Crystal; Symmetry; Case; experiment; Theory; Cell volume per atom [Å³/atom]
TaNbCN; P4/mmm; -; -; LAK; 11.3
WTaIr2Co4; Amm2; -; -; PET-OMat-S (machine-learned potential); 13.0
hcp calcium; P63/mmc; relaxed from hcp; Ca (Fm-3m): volume 43.34 Å³/atom (diffraction); PBEsol; 40.8
Ca2MgPbGe2; P-4m2; P-4m2 ordering, 33% unlike pairs; -; PBEsol; 27.7
rock salt vanadium monoxide; Fm-3m; -; volume 8.57 Å³/atom (diffraction); MACE-MPA-0 (machine-learned potential); 11.0
AgInCl4; C2/m; -; -; PBE+D3(BJ); 25.1
cubic barium zirconate; -; +2% (111) biaxial strain; unstrained BaZrO3 (Pm-3m): volume 14.73 Å³/atom (diffraction); PBE; 15.5
glaserite-type K3NaSe2O8; P-3m1; -; volume 16.29 Å³/atom (diffraction); r²SCAN; 15.8
fcc gold; -; pressure: 8 GPa; Au (Fm-3m) at ambient pressure: volume 16.96 Å³/atom (diffraction); PBE+D3(BJ); 16.8
huntite-type DyFe3B4O12; R32; -; -; PBE+U; 10.2
In2Ga2SeTe3; Fmm2; -1.5% (001) biaxial strain; -; PBE; 30.0
Au2CuInSb; P3m1; -; -; r²SCAN; 20.4